Simulation summary

When Sn2ZrO6 (P-31m) is calculated with HSE, the bulk elastic modulus is 207 GPa.
When Th2HgMgN4 (Pmm2) is calculated with GGA-PBEsol, the bulk elastic modulus is 102 GPa.
We ran PET-MAD-S 1.6 (machine-learned potential) on In4GaN3As2 (R3m) and found that its bulk elastic modulus is 89 GPa.
When zirconium germanate (Cmmm) is calculated with rigid-ion Morse (force field), the bulk elastic modulus is 275 GPa. In experiments on ZrGeO4 (I41/a), the bulk modulus is 238 GPa (high-pressure angle-dispersive powder X-ray diffraction).
We ran PET-OMat-S+D3(BJ) (machine-learned potential) on Al2InP2As (Imm2) and found that its bulk elastic modulus is 75 GPa.
We ran GGA-PBEsol on Ga4PAsSb2 (P-4m2) and found that its bulk elastic modulus is 60 GPa.
We ran PET-MAD-S 1.6 (machine-learned potential) on AlGaBAs3 (Imm2) and found that its bulk elastic modulus is 82 GPa.
We ran GGA-PBEsol on MgCa2BaO (P4/mmm) and found that its bulk elastic modulus is 37 GPa.
When Nb4MoN5 (Amm2) is calculated with MACE-MPA-0 (machine-learned potential), the bulk elastic modulus is 396 GPa.
When TaMg3N3 (Cmcm) is calculated with MACE-MPA-0 (machine-learned potential) (remark: doubtful: the cell is unstable against strain in DFT), the bulk elastic modulus is 104 GPa.
When Au2Pt3 (P-3m1) is calculated with EAM (force field), the bulk elastic modulus is 187 GPa.
When AlLaCu (P4/nmm) is calculated with HSE, the bulk elastic modulus is 38 GPa.
When CaRhAl4Si2 (P4/mmm) is calculated with PET-OMAD-S (machine-learned potential), the bulk elastic modulus is 87 GPa.
When InCuHf (P6_3mc) is calculated with HSE, the bulk elastic modulus is 110 GPa.
When MnVF6 (R-3) is calculated with PET-OMat-S (machine-learned potential) (remark: not the ground state), the bulk elastic modulus is 12 GPa.
When Ca5As7P (Cm) is calculated with GGA-PBEsol, the bulk elastic modulus is 49 GPa.
When FeB-type hafnium monosilicide (Pnma) is calculated with GGA-PBEsol, the bulk elastic modulus is 162 GPa.
We ran GGA-PBEsol on InAu2Ca (P4/mmm) and found that its bulk elastic modulus is 75 GPa.
We ran rVV10 on Sn3S2Se4 (P3m1) and found that its bulk elastic modulus is 35 GPa.
When GaIn2YO6 (P-6m2) is calculated with GGA-PBEsol, the bulk elastic modulus is 156 GPa.
When Ba2OPo (P4/nmm) is calculated with LDA, the bulk elastic modulus is 46 GPa.
When Cu2SrSiS3Se (P1) is calculated with GGA-PBEsol, the bulk elastic modulus is 44 GPa.
We ran MACE-MPA-0 (machine-learned potential) on WMn3B8 (Fmmm) and found that its bulk elastic modulus is 189 GPa.
We ran GGA-PBEsol on GaIn2BSb3P (Pmm2) and found that its bulk elastic modulus is 60 GPa.